First-principles data

With DFT (PBE), we obtain for BaAg2Al2 (I4/mmm) a formation enthalpy of -0.2 eV per atom.
With r2SCAN meta-GGA, we obtain for Mo2W7Ge (P-4m2) a formation enthalpy of 0.1 eV per atom.
With r2SCAN meta-GGA, we obtain for ReMoAlO8 (P2_1/m) a formation enthalpy of -2.2 eV per atom.
With r2SCAN meta-GGA, we obtain for PbZrCo2 (Fm-3m) a formation enthalpy of -0.1 eV per atom.
With r2SCAN meta-GGA, we obtain for PdMgDy (P-62m) a formation enthalpy of -0.7 eV per atom.
Calculations on Pd3TlH (Pm-3m) with r2SCAN+rVV10 yield a formation enthalpy of -0.3 eV per atom.
Calculations on ilmenite-type MgNaCl3 with r2SCAN meta-GGA yield a formation enthalpy of -2.1 eV per atom.
Calculations on HfLi2I6 (R-3) with r2SCAN+rVV10 yield a formation enthalpy of -1.2 eV per atom.
Calculations on IrNaS2 (R-3m) with r2SCAN meta-GGA yield a formation enthalpy of -0.8 eV per atom.
Calculations on Au2ThLa (Amm2) with r2SCAN meta-GGA yield a formation enthalpy of -0.8 eV per atom.
With r2SCAN meta-GGA, we obtain for Ni2Ho2La (C2/m) a formation enthalpy of -0.3 eV per atom.
Calculations on Pt3Zr5 (P6_3/mcm) with r2SCAN meta-GGA yield a formation enthalpy of -0.9 eV per atom.
With r2SCAN meta-GGA, we obtain for Pd2ScY (Fm-3m) a formation enthalpy of -0.9 eV per atom.
With r2SCAN+rVV10, we obtain for tetragonal Ni2BaAs2 (I4/mmm) a formation enthalpy of -0.8 eV per atom.
Calculations on InPtSc (P-62m) with r2SCAN meta-GGA yield a formation enthalpy of -1.0 eV per atom.
Calculations on Li4OI2 (I4/mmm) with r2SCAN meta-GGA yield a formation enthalpy of -1.6 eV per atom.
With r2SCAN meta-GGA, we obtain for Zn2OsH6 (P2_1/c) a formation enthalpy of 0.0 eV per atom.
Calculations on Pb5Rh3Cs (P6/mmm) with DFT (PBE) yield a formation enthalpy of -0.1 eV per atom.
Calculations on TmLiS2 (P4/mmm) with r2SCAN meta-GGA yield a formation enthalpy of -2.1 eV per atom.
With r2SCAN meta-GGA, we obtain for AgS (Fm-3m) a formation enthalpy of 0.0 eV per atom.
Calculations on TiRe4OsN2 (P-6m2) (no spin) with r2SCAN meta-GGA yield a formation enthalpy of -0.5 eV per atom.
Calculations on RhLuPo (F-43m) with r2SCAN+rVV10 yield a formation enthalpy of -0.9 eV per atom.
Calculations on CeRaN2 (R-3m) with r2SCAN meta-GGA yield a formation enthalpy of -1.1 eV per atom.
With r2SCAN+rVV10, we obtain for YbScAu2 (Fm-3m) a formation enthalpy of -0.8 eV per atom.
Calculations on IrCu4Zn (P-6) with r2SCAN meta-GGA yield a formation enthalpy of 0.0 eV per atom.
With r2SCAN meta-GGA, we obtain for Mg2BiI (I-42d) a formation enthalpy of -0.5 eV per atom.
Calculations on SrSi (strontium monosilicide) (Pnma) with r2SCAN meta-GGA yield a formation enthalpy of -0.5 eV per atom. As measured, SrSi (Cmcm) has a formation enthalpy of -103.4 kJ/mol (powder, 298 K, Knudsen effusion mass spectrometry and weight loss).
With r2SCAN meta-GGA, we obtain for BaTh2Au2 (I4/mmm) a formation enthalpy of -0.6 eV per atom.
Calculations on Sc2SiI2 (R-3m) with r2SCAN+rVV10 yield a formation enthalpy of -1.2 eV per atom.
Calculations on RhNb (P4/mmm) with r2SCAN+rVV10 yield a formation enthalpy of -0.5 eV per atom.
With r2SCAN+rVV10, we obtain for Pb2Hf9C8 (R-3m) a formation enthalpy of -1.0 eV per atom.
Calculations on HfSi2 (Cmmm) with r2SCAN meta-GGA yield a formation enthalpy of -0.5 eV per atom.